Computed values

Compound; Symmetry; Theory; V/N [Å³/atom]; experimental value
Y2Ag5Al5; Pmmm; DFT (r2SCAN); 18.8; -
monoclinic Sc6SbSe5; C2/m, No. 12; DFT (r2SCAN); 21.2; -
K2Si4O9; P-1; DFT (r2SCAN); 15.8; K2Si4O9 (P63/m): volume = 12.00 Å³/atom (diffraction)
tetragonal Ni2CoSc4; I4/mmm, No. 139; DFT (r2SCAN); 17.0; -